Simulation summary

We ran HISS on an Al substitutional on Ge in a sheet of GeO (6.25% Al substitution) (remark: doubtful) and found that its ionization energy is 4.93 eV.
We ran r2SCAN+rVV10 on a Be substitutional on Pt in 1T-PtS2 (1 in every 9 substituted) (remark: doubtful: the k-mesh, or the interpolation on it, may be too coarse) and found that its change in volume per atom is -5.717 %.
We ran DFT (PBEsol) on the (10-10) surface of CeNiZn (P-62m) (11.9 Å film) and found that its net moment is 0.10 μB/atom.
We ran r2SCAN meta-GGA on a neutral As vacancy (site 1 of 6) in InGaAl4As6 (indium gallium aluminum arsenide) (Cm, No. 8) (36-atom host supercell) and found that its mean outward shift of the defect site's first shell of neighbours is -0.160 Å and its largest shift of a host atom is 0.507 Å.
We ran r2SCAN+D3(BJ) on In substituting for V (site 2 of 2) in TaV2SnS8 (P2/m) (1 in 4) and found that its lattice constant a is 6.187 Å, its lattice constant b is 3.498 Å, its lattice constant c is 11.43 Å, its mean distance from the doped site to its 6 nearest neighbours is 2.580 Å and its change in volume per atom is 3.634 %.
We ran r2SCAN meta-GGA on NiSi (Pmmn) and found that its lattice constant a is 2.950 Å, its lattice constant b is 3.282 Å and its lattice constant c is 4.671 Å. Experimentally, it has a = 3.021 Å (synchrotron powder XRD, on the paper's own axes).
We ran DFT-LDA on a Pb substitutional on vanadium in A15 CoV3 (1 in every 24 substituted) and found that its density of states within about 0.4 eV of the Fermi level is 1.071 states/eV per atom.
We ran DFT (PBEsol) on Al2AgCuPtRhTi2 (I-4, No. 82) and found that its volume is 14.5 Å³/atom.
We ran GFN1-xTB (tight binding) on a Te substitutional on Se (site 8 of 8) in TaW2MoSe8 (tantalum tungsten molybdenum selenide) (Cm, No. 8) (6.25% Te substitution) (remark: doubtful: the cells may differ in a second way, such as a distortion that only some of them made, so their differences needn't come from the stated change) and found that its density of states within about 0.4 eV of the Fermi level is 0.276 states/eV per atom.
We ran HSE06 hybrid DFT on a neutral native Al interstitial in Ga4Al3As7 (gallium aluminum arsenide) (R3, No. 146) (42-atom cell, chemical potentials of the pure elements) (remark: doubtful: it includes the strain energy of another functional's geometry) and found that its defect formation energy is 4.06 eV.
When a neutral N interstitial in MgHf4N5 (I4/m) (30-atom cell, from the pure elements) is calculated with r2SCAN meta-GGA (remark: doubtful), the defect formation energy is 3.53 eV.
We ran r2SCAN meta-GGA on the (100) surface of Mg2LaPt2 (I4/mmm) (8.1 Å film) and found that its mean distance to the nearest neighbour is 2.714 Å, its distance between the film's outermost nuclei is 6.417 Å and its shortest distance between two atoms is 2.600 Å.
We ran HSE12 on a (0 1 0) slab of Fr2Na3Br5 (francium sodium bromide) (C2/m, No. 12) (4.7 Å thick film) and found that its electron affinity is 1.23 eV.
We ran SOGGA on a Fe substitutional on Zn (next to 4 Se) in Zn2HgSe2Te (P3m1, No. 156) (1 in every 8 substituted) (remark: doubtful: the moment doesn't fit the electron count, so bands are partly filled on this k-mesh) and found that its net spin moment of the cell is 4.111 μB and its largest spin moment on one atom is 3.242 μB.
We ran SCAN+rVV10 on Ga6Te2Se3S (Cm, No. 8) (remark: doubtful: it includes the strain energy of another functional's geometry) and found that its energy of formation is -0.51 eV/atom.
We ran HISS on CsRbAg6Te4 (C2/m) and found that its bulk modulus is 9 GPa.
We ran DFT (PBEsol) on LaIrSn3 intermetallic (I4mm, No. 107) and found that its density of states within about 0.2 eV of the Fermi level is 0.346 states/eV per atom, its shear modulus (Hill average) is 26.59 GPa, its Young's modulus (Hill average) is 72.55 GPa, its elastic constant C11 is 146.9 GPa, its elastic constant C12 is 50.42 GPa and its elastic constant C13 is 67.21 GPa.
We ran r2SCAN+rVV10 on the (100) surface of Ni2InSn2 (Pmmn) (8.8 Å film) and found that its calculated band gap is 0.00 eV.
When a (0 1 0) slab of ordered In0.2Ga0.8As0.8Sb0.2 (Imm2, No. 44) (8.3 Å thick film) is calculated with mTASK, the electron affinity is 3.30 eV.
When a (1 0 1) slab of Ca5Au4Ge (calcium gold germanide) (P4/mmm, No. 123) (10.4 Å thick film) is calculated with HSE06 hybrid DFT (remark: doubtful: it includes the strain energy of another functional's geometry), the surface energy is 0.85 J/m2.
When Na substituting for Ge (site 2 of 3) in IrGe4 (P3121) (1 in 24) is calculated with r2SCAN+D3(BJ), the density of states within about 0.4 eV of the Fermi level is 0.270 states/eV per atom.
We ran HSE06 hybrid DFT on a Pb substitutional on Ga in chalcopyrite GaCuTe2 (1 in every 8 substituted) and found that its calculated widest gap near the Fermi level is 0.281 eV and its calculated gap between filled and empty levels is 0.000 eV. As measured, undoped GaCuTe2 (chalcopyrite, I-42d) has a band gap of 1.24 eV (direct).
When ordered BiInTe1.5S1.5 (Pm, No. 6) is calculated with DFT-LDA, the energy of formation is -0.35 eV/atom.
We ran r2SCAN+rVV10 on Ti2Se3 (P21/m) (remark: doubtful: the average over energy may be far from the value at the Fermi level itself, and can even change the other way) and found that its density of states within about 0.4 eV of the Fermi level is 0.632 states/eV per atom.
When a Zn substitutional on Ga (site 2 of 2) in AgGa2Se4 (silver gallium selenide) (I-4, No. 82) (1 in every 10 substituted) is calculated with DFT (PBEsol), the lattice constant a is 5.534 Å, the lattice constant c is 10.89 Å, the mean distance from the doped site to its 4 nearest neighbours is 2.446 Å and the change in volume per atom is -0.739 %.
When a neutral Ga-on-P antisite (site 2 of 2) in InGa7P2As6 (P1) (32-atom cell, from the pure elements) is calculated with HSE06 hybrid DFT (remark: doubtful: it includes the strain energy of another functional's geometry), the defect formation energy is 2.65 eV.
We ran SOGGA11 on In2Sb4S8ClF (Cm, No. 8) and found that its mean electron mass is 0.34 m_e.
When a (0 1 0) slab of MgBeSe2 (magnesium beryllium selenide) (Cm, No. 8) (7.7 Å thick film) is calculated with HSE06 hybrid DFT, the calculated smallest direct gap is 4.012 eV.
We ran rev-vdW-DF2 on neutral Bi on the Ti site (site 2 of 2) in Ti4InBiN2 (titanium indium bismuth nitride) (P-6m2, No. 187) (32-atom host supercell) and found that its density of states within about 0.4 eV of the Fermi level is 0.627 states/eV per atom.
We ran r2SCAN+rVV10 on a 2D sheet of VHf2S4Se2 (C2/m, No. 12) (1 monolayer) and found that its density of states within about 0.2 eV of the Fermi level is 0.183 states/eV per atom, its spin polarisation near the Fermi level is 83.20 % and its largest spin moment on one atom is 1.153 μB.
When a Cl substitutional on O (next to 1 Co, 1 Cu and 2 Ni) in CuCoNiO4 (copper cobalt nickel oxide) (Imma, No. 74) (1 in every 16 substituted) is calculated with HSE06 hybrid DFT (remark: doubtful: the cells may be in different spin or electronic states, so their differences needn't come from the stated change), the largest spin moment on one atom is 1.478 μB.
We ran PET-MAD-S 1.6 (machine-learned potential) on a neutral Cu vacancy in Zr3NbCu2 (P4/mmm) (24-atom cell, from the pure elements) and found that its defect formation energy is 1.27 eV.